Calculated properties

Cs₁₆Ag₇Nd₈MgBr₄₈ (#225) by HSEsol → volume per atom 36.2 Å3/atom
YTaSi2 (R-3m) by DFT-r2SCAN → volume per atom 20.1 Å3/atom
Ca₄Ag₃Sn (#166) by DFT-r2SCAN → volume per atom 25.8 Å3/atom
VCr₃Ga₂C₂ (#156), spin-unpolarized by DFT-r2SCAN → volume per atom 11.1 Å3/atom
Co₅Ga₆ (#71) by DFT-r2SCAN → volume per atom 12.4 Å3/atom
Sr3Ta6Si4O26 (P-62m) by DFT-HSE06 → volume per atom 13.6 Å3/atom [measured: volume = 13.47 Å³/atom (diffraction)]
GaSiO₃ (#15) by r²SCAN+rVV10 → volume per atom 11.1 Å3/atom
Ag2In2GeS6 (Cc) by r²SCAN+rVV10 → volume per atom 22.9 Å3/atom
Li2Cd2O3 (C2/m) by DFT-r2SCAN → volume per atom 11.8 Å3/atom
Cu₂HgGeSeS₃ (#8) by DFT-HSE06 → volume per atom 21.0 Å3/atom
ScSbO₄ (#65) by r²SCAN+rVV10 → volume per atom 11.8 Å3/atom
Ca₂MgCu₂ (#15) by DFT-r2SCAN → volume per atom 23.1 Å3/atom